First-principles data

Task: estimate the PET-MAD-S 1.6 (machine-learned potential) result for In4AsPBi2 (I-4, no. 82) (+1.5% biaxial strain in the (001) plane).
Answer: lowest Γ-point phonon frequency excluding acoustic modes (imaginary reported as negative) 36.62 cm-1

Task: estimate the r2SCAN+D3(BJ) result for HfZrPtS6 (P3m1, no. 156) (remark: without LO-TO splitting).
Answer: top zone-centre optical mode 360 cm-1

Q: What does RPA@r2SCAN give for Li2LaGaO4 (I-42m)?
A: The formation energy is -2.64 eV per atom.

Task: estimate the r²SCAN result for scheelite-type YVO4.
Answer: lowest Γ-point phonon frequency excluding acoustic modes (imaginary reported as negative) 151.8 cm-1, mean electronic dielectric constant ε∞ 4.598, directionally averaged long-wavelength refractive index 2.144 and birefringence (ne − no) -0.093
In experiments on YVO4 (tetragonal, I41/amd), the refractive index is 2.1 (single crystal, average index) and the size of the birefringence is 0.23 (single crystal, at 589 nm).

Task: estimate the r²SCAN result for Mo2TiS3Se3 (R3) (on the lattice of Zr2TiS3Se3).
Answer: magnetic moment per atom 0.44 Bohr magnetons per atom

Q: What does r²SCAN give for Mo2B (P-31m)?
A: The electronic density of states near the Fermi level (within about 0.4 eV) is 0.503 states/eV per atom and the maximum phonon frequency at Γ (simulation cell) is 697.0 cm-1.

Q: What does HSE12s give for Ti3Pd5 (P4/mmm) (+1.6% biaxial strain in the (110) plane, other dimensions held) (remark: doubtful: the k-mesh, or the interpolation on it, may be too coarse)?
A: The electronic density of states near the Fermi level (within about 0.2 eV) is 0.452 states/eV per atom.

Q: What does OFR2 give for Sc4BiSb3S4 (I4mm, no. 107)?
A: The mean atomic volume is 22.4 Å3/atom.

Task: estimate the PET-OMat-S (machine-learned potential) result for ScNi2Si (P63/mmc).
Answer: mean atomic volume 13.8 Å3/atom

Q: What does LDA give for ScTiPtGa (P4mm, no. 99)?
A: The mean atomic volume is 15.8 Å3/atom.

Task: estimate the PBEsol result for Pb2Ge2STe3 (R3m, no. 160) (+1.2% biaxial strain in the (0001) plane).
Answer: energy relative to the unstrained structure 1.962 meV atom⁻¹ and direction-averaged in-plane stress σip (positive for tension) 0.922 GPa

Task: estimate the r²SCAN result for C49 TiSi2 (Cmcm, no. 63) (+1% biaxial strain in the (100) plane).
Answer: mean atomic volume 14.4 Å3/atom
As measured, unstrained TiSi2 (Fddd) has a volume of 14.14 Å³/atom (diffraction).

Task: estimate the PBEsol result for SrAgSi3 (I4mm, no. 107) (+2.4% biaxial strain in the (110) plane, other dimensions held).
Answer: lowest Γ-point phonon frequency excluding acoustic modes (imaginary reported as negative) 93.03 cm-1

Q: What does PBEsol give for Gd2MnCo2 (Immm) (remark: not the ground state)?
A: The lowest Γ-point phonon frequency excluding acoustic modes (imaginary reported as negative) is 97.48 cm-1.

Q: What does optB88-vdW give for Sr2Sn4SbAs3 (Cm, no. 8)?
A: The mean atomic volume is 31.1 Å3/atom.

Task: estimate the r²SCAN result for Li2TiO3 (Imm2, no. 44).
Answer: mean atomic volume 8.6 Å3/atom
Experiment gives Li2TiO3 (C2/c) a volume of 8.86 Å³/atom (diffraction).

Task: estimate the PBEsol result for Sr2TiPbO6 (C2/m, no. 12).
Answer: mean atomic volume 13.2 Å3/atom

Task: estimate the LDA result for Ga2AlAs3 (C222_1, no. 20).
Answer: longitudinal wave speed cL in a polycrystal 5.238 km s⁻¹, transverse wave speed cT in a polycrystalline solid 3.033 km s⁻¹ and Debye temperature (elastic) 356.3 K

Q: What does PBEsol give for SrCu3S4 (Cmmm, no. 65)?
A: The electronic density of states near the Fermi level (within about 0.4 eV) is 0.326 states/eV per atom and the maximum phonon frequency at Γ (simulation cell) is 370.2 cm-1.

Q: What does vdW-DF-cx give for LuCuSi (P6_3/mmc, no. 194)?
A: The computed E_gap is 0.00 eV.

Task: estimate the HSE06 result for Ga4N2AsSb (P3m1, no. 156).
Answer: formation energy -0.09 eV per atom

Task: estimate the vdW-DF3-opt2 result for Pb2Sn2S3Te (Amm2).
Answer: mean atomic volume 26.7 Å3/atom

Q: What does PBEsol give for Ti3W3Si4 (Amm2, no. 38)?
A: The mean atomic volume is 14.3 Å3/atom.

Task: estimate the HSE06+D3(BJ) result for Zr2TiS3H3Br3 (Cm, no. 8).
Answer: formation energy -1.40 eV per atom